First-principles data

Al1 Cu2 Ga1 Te4 (space group I-42m), Mn_{Cu} center, 1 in 8
functional: hybrid DFT (HSE06)
remark: doubtful: the moment doesn't fit the electron count, so bands are partly filled on this k-mesh
calculated largest energy gap near the Fermi level: 0.891 eV
calculated energy separation between the highest filled and lowest empty states: 0.000 eV
total spin magnetic moment of the cell: 4.75 μB
maximum local spin moment: 4.443 μB
expt.: Al1 Cu2 Ga1 Te4 (alloy, I-42d): band gap = 1.42 eV (nanostructure)

Co1 Sc1 Zn1 (space group P31m), Va_{Sc}⁰ center, 27-atom cell
functional: hybrid DFT (HSE06)
near-Fermi-level density of states (DOS, window half-width ≈ 0.4 eV): 0.402 states/eV per atom
near-EF spin polarization: -0.17 %
total spin magnetic moment of the cell: 11.31 μB
maximum local spin moment: 1.992 μB

Au6 Ba1 Sr2 (10-10) (space group P6/mmm), 21.4 Å film
functional: DFT (PBEsol)
surface energy σ: 0.84 J/m²

Ag6 Al1 Mg1 (space group P4/mmm), Mg_{Al}⁰ center, 32-atom cell, from the pure elements
functional: GAM
remark: doubtful: it includes the strain energy of another functional's geometry
ΔEf: -0.23 eV

Pt1 Ru6 Ta5 (001) (space group Immm), 6.3 Å film
functional: optPBE-vdW
near-Fermi-level density of states (DOS, window half-width ≈ 0.2 eV): 0.889 states/eV per atom

pentaniobium trisilicide (Nb5Si3) (space group Fmmm), Cu_{Si} center (site 1 of 3), 1 in 12
functional: DFT (r2SCAN)
near-Fermi-level density of states (DOS, window half-width ≈ 0.4 eV): 0.359 states/eV per atom

ordered Mg0.5Hg0.5S (010) (space group Cm), 6.2 Å film
functional: hybrid DFT (HSE06)
calculated smallest direct gap: 2.827 eV

Ag1 Cu1 In4 (space group Fmmm)
functional: AM05
near-Fermi-level density of states (DOS, window half-width ≈ 0.4 eV): 0.358 states/eV per atom